First-principles data

At the HSE06 level, LiAlSiO4 in I-4 shows a calculated electronic band gap of 7.28 eV.
At the HSE06 level, Pb₃Nb₄O₁₃ in No. 160 shows a calculated electronic band gap of 3.94 eV. When Pb3Nb4O13 (phase not stated) is measured, the band gap is 2.95 eV.
At the PBE level, YSc₄Si₃ in No. 162 shows a calculated electronic band gap of 0.00 eV.
According to PBE, Sc₃TlB in No. 221 has a calculated electronic band gap of 0.00 eV.
According to HSE06, K3Si5B11 in Cm has a calculated electronic band gap of 2.91 eV.
According to HSE06, KBO₂ in No. 122 has a calculated electronic band gap of 8.28 eV.
At the r²SCAN level, Cs2HfF6 in P-3m1 shows a calculated electronic band gap of 8.27 eV.
At the HSE06 level, antifluorite Sr₂Si shows a calculated electronic band gap of 0.75 eV.
According to HSE06, K₃YCl₆ in No. 225 has a calculated electronic band gap of 5.95 eV.
At the r²SCAN level, ThPb in No. 62 shows a calculated electronic band gap of 0.00 eV.
According to r2SCAN+rVV10, Y₈C₄I₅ in No. 10 has a calculated electronic band gap of 0.00 eV.
According to an optimally tuned hybrid with spin-orbit coupling, K₂UO₄ in No. 139 has a calculated electronic band gap of 3.91 eV.
At the r²SCAN level, Tm₂YbCO₂ in No. 164 (remark: 4f levels left out) shows a calculated electronic band gap of 0.00 eV.
According to DD-r2SCANH with spin-orbit coupling, LiCuIn₂Te₄ in No. 82 has a calculated electronic band gap of 1.45 eV.
At the HSE06 level, BaIn2Se4 in P4/nbm shows a calculated electronic band gap of 2.49 eV. In the lab, BaIn2Se4 (Fddd) shows a band gap of 2.62 eV (single crystal, 11 K, optical energy gap).
At the r²SCAN level, Cu2CdHfTe4 in P-42m shows a calculated electronic band gap of 1.79 eV.
According to HSE06, CuCoSnS₄ in No. 74 has a calculated electronic band gap of 1.40 eV.
According to r2SCAN+U, Fe₃O₄F in No. 5 has a calculated electronic band gap of 2.11 eV.
At the HSE06 level, LiMgVO₄ in No. 63 shows a calculated electronic band gap of 5.04 eV. Measurements on it find a band gap of 3.43 eV (powder, UV-Vis diffuse reflectance).
At the HSEsol level, BaAg2Se2 in I4/mmm shows a calculated electronic band gap of 1.53 eV.
According to r2SCAN+rVV10, Ag2HgSnSe4 in Pc has a calculated electronic band gap of 0.10 eV.
According to PBE, TlHg₄F₅ in No. 8 has a calculated electronic band gap of 1.52 eV.
According to HSE06, Sn2IF3 in Cmcm has a calculated electronic band gap of 3.33 eV.
At the HSE06 level, RbCdSb in No. 129 shows a calculated electronic band gap of 0.13 eV.